* MoS₂ in P-6m2, hexagonal, at 2 GPa: DSH calculated lowest direct bandgap 2.148 eV, median of the optical transition energies 4.666 eV
* BaPb₃S₄ in P4/mmm, tetragonal: r²SCAN formation energy from the elements -1.09 eV atom⁻¹
* C₂N₂Te₂ in P2₁2₁2₁, orthorhombic: RS-DDH calculated lowest direct bandgap 4.002 eV
* HfSe₂Te₂Zr in P2/m, monoclinic: rVV10 V/N 28.9 Å³/atom
* CdF₆Hf in P4/mmm, tetragonal, (001)-plane biaxial strain: -2.25%: DFT-LDA V/N 17.9 Å³/atom
* NaZnSb in P4/nmm, +3% biaxial strain in the (001) plane: r²SCAN V/N 25.1 Å³/atom; vs measured: unstrained NaZnSb (P4/nmm): volume 24.61 Å³/atom (diffraction)
* NbFeGa5 in P4/mmm, on the lattice of ZrFeGa5: r²SCAN reflectance at 589 nm 48.68 %, refractive index at 589 nm 3.112, 589 nm extinction coefficient 2.711, refractive index at 193 nm 1.226, 193 nm extinction coefficient 3.058
* CsFeI₃ in P6₃/mmc, hexagonal, treated as non-magnetic: HSE calculated E_gap 3.28 eV
* Hg₄SSeTe₂ in Cm, monoclinic: sX-LDA calculated E_gap 0.00 eV
* Br₃In₂Na in C2/c, monoclinic, C2 atomic arrangement with 56% mixed pairs: CAM-B3LYP (remark: doubtful: it includes the strain energy of another functional's geometry) ΔE relative to the Immm configuration 5.039 meV atom⁻¹
* BiInS₃ in R3m, rhombohedral: rVV10 effective mass of electrons 0.24 m_e
* W₂Zr₃ in I4/mmm, tetragonal: GGA-PBEsol frequency of the lowest Γ-point optical mode (negative values denote imaginary frequencies) 62.55 cm⁻¹
* O₂SnZn in Pmmn, orthorhombic: SevenNet-0 (machine-learned potential) (remark: without LO-TO splitting) top zone-centre optical mode 447 cm⁻¹
* CoCu₃Ni₁₂ in P4/mmm, tetragonal: GGA-PBEsol C13 181.1 GPa, C33 291.7 GPa, C44 139.1 GPa, largest local magnetic moment (spin contribution) 1.759 μB, Poisson's ratio (Voigt–Reuss–Hill average) 0.308, longitudinal sound velocity v_l (polycrystalline) 6.073 km/s
* Fe2Co7 in P-31m: PBEsol+SOC density of states within about 0.2 eV of the Fermi energy 1.057 states/eV per atom, largest local magnetic moment (spin contribution) 2.427 μB, magnitude of the largest atomic orbital magnetic moment 0.076 μB
* C₆FI₂N₃O₆ in C2, monoclinic, at 0.5 GPa: HSE06+D3 calculated E_gap 3.00 eV